Calculated properties

1. BiAsSe3 (space group R3m, #160), substitutional Si on the As site, 1 of 7 replaced: DFT-HSE06 (remark: doubtful: the cells may differ in a second way, such as a distortion that only some of them made, so their differences needn't come from the stated change) theoretical largest Eg near the Fermi energy 0.681 eV, theoretical E_gap (HOMO-LUMO) 0.681 eV
2. Al2AsSb (space group Pmm2, #25): DFT-PBEsol theoretical largest Eg near the Fermi energy 0.529 eV, theoretical E_gap (HOMO-LUMO) 0.529 eV
3. β-yttrium disilicate (space group C2/m, #12): GW (G0W0@r2SCAN) theoretical largest Eg near the Fermi energy 7.010 eV, theoretical E_gap (HOMO-LUMO) 7.010 eV
4. Sn3Ge3Si4 (space group Cm, #8), substitutional As on the Ge site (next to 1 Ge, 1 Si and 2 Sn), 1 of 9 replaced: DFT-HSE06 theoretical largest Eg near the Fermi energy 0.605 eV, theoretical E_gap (HOMO-LUMO) 0.000 eV
5. ZrPtSSe3 (space group Pm): evGW0@r2SCAN theoretical largest Eg near the Fermi energy 0.972 eV, theoretical E_gap (HOMO-LUMO) 0.972 eV
6. GdMnGe2O7 (space group Cmme, #67), neutral antisite Gd on the Mn sublattice, periodic cell with 44 atoms: DFT-HSE06 theoretical largest Eg near the Fermi energy 3.656 eV, theoretical E_gap (HOMO-LUMO) 3.656 eV, net magnetic moment of the simulation cell (spin only) 47 μB, maximum site-projected spin moment 6.943 μB
7. normal spinel magnesium aluminate, substitutional S on the O site, 1 of 32 replaced: DD-RSH-CAM theoretical largest Eg near the Fermi energy 7.810 eV, theoretical E_gap (HOMO-LUMO) 7.810 eV
8. Ga2S2Te (space group I4_1md, #109), substitutional Be on the Ga site, 1 of 16 replaced: HISS theoretical largest Eg near the Fermi energy 2.415 eV, theoretical E_gap (HOMO-LUMO) 0.874 eV, net magnetic moment of the simulation cell (spin only) 1 μB, maximum site-projected spin moment 0.464 μB
9. GeSi4O10 (space group F222): DFT-HSE06 theoretical largest Eg near the Fermi energy 7.057 eV, theoretical E_gap (HOMO-LUMO) 7.057 eV
10. ScGa3Al2N6 (space group P-4m2), neutral Al vacancy, 48-atom cell: DFT-HSE06 (remark: doubtful) theoretical largest Eg near the Fermi energy 1.422 eV
11. Ge3Sn2SiN8 (space group Pm, #6), substitutional Al on the Sn site (site 1 of 2), 1 of 4 replaced: DFT-r2SCAN theoretical largest Eg near the Fermi energy 1.996 eV, theoretical E_gap (HOMO-LUMO) 0.000 eV
12. indium vanadate-I, substitutional Ir on the vanadium site (site 1 of 2), 1 of 4 replaced: HISS theoretical largest Eg near the Fermi energy 3.333 eV, theoretical E_gap (HOMO-LUMO) 3.333 eV, net magnetic moment of the simulation cell (spin only) 2 μB
13. SrP2 (space group P21/c), Sn substituting for P (site 1 of 3), 1 in 24: DFT-HSE06 theoretical largest Eg near the Fermi energy 0.845 eV, theoretical E_gap (HOMO-LUMO) 0.000 eV; vs measured: undoped SrP2 (P21/c): band gap 1.3 eV (UV-vis spectroscopy)
14. FrKCl2 (space group R-3m, #166), neutral native K interstitial, periodic cell with 28 atoms: DFT-HSE06 theoretical largest Eg near the Fermi energy 5.455 eV, theoretical E_gap (HOMO-LUMO) 0.000 eV
15. MgBi2O4 (space group C2/m, #12), substitutional S on the O site (next to 1 Bi and 2 Mg), 1 of 16 replaced: DFT (LDA) theoretical largest Eg near the Fermi energy 1.690 eV, theoretical E_gap (HOMO-LUMO) 1.690 eV
16. Rb2KOCl (space group Cmcm, #63), neutral Rb vacancy, periodic cell with 30 atoms: DFT-HSE06 theoretical largest Eg near the Fermi energy 1.898 eV, theoretical E_gap (HOMO-LUMO) 0.271 eV, net magnetic moment of the simulation cell (spin only) 1 μB, maximum site-projected spin moment 0.509 μB
17. NaH3O2 (space group Pbca, #61): LC-ωPBE theoretical largest Eg near the Fermi energy 11.76 eV, theoretical E_gap (HOMO-LUMO) 11.76 eV
18. Hf3GeO8 (space group P2/m, #10), neutral antisite Ge on the Hf sublattice (site 2 of 2), periodic cell with 24 atoms: DFT (LDA) theoretical largest Eg near the Fermi energy 1.657 eV, theoretical E_gap (HOMO-LUMO) 1.657 eV
19. Cd2ZnTe3 (space group P1, #1), neutral Zn vacancy, periodic cell with 36 atoms: DFT-HSE06 theoretical largest Eg near the Fermi energy 1.623 eV, theoretical E_gap (HOMO-LUMO) 0.000 eV
20. wurtzite InP (space group P63mc), Hg substituting for In, 1 in 24: DFT-HSE06 theoretical largest Eg near the Fermi energy 1.308 eV, theoretical E_gap (HOMO-LUMO) 0.000 eV; vs measured: InP (P63mc): band gap 1.42 eV (nanostructure, 300 K, photoluminescence)
21. Sb2OSSe (space group C2/m): TASK theoretical largest Eg near the Fermi energy 1.726 eV, theoretical E_gap (HOMO-LUMO) 1.726 eV
22. Cd4Zn3S7 (space group Imm2, #44): DFT-r2SCAN theoretical largest Eg near the Fermi energy 1.830 eV, theoretical E_gap (HOMO-LUMO) 1.830 eV
23. Mg5ZnN4 (space group Pmmn), P substituting for N (6-fold site), 1 in 16: GW (G0W0@r2SCAN) theoretical largest Eg near the Fermi energy 1.955 eV, theoretical E_gap (HOMO-LUMO) 1.955 eV
24. cesium lead bromide (CsPbBr3) (space group Cmcm, #63), substitutional S on the Br site (4-fold site), 1 of 18 replaced: DFT-HSE06 theoretical largest Eg near the Fermi energy 2.685 eV, theoretical E_gap (HOMO-LUMO) 0.000 eV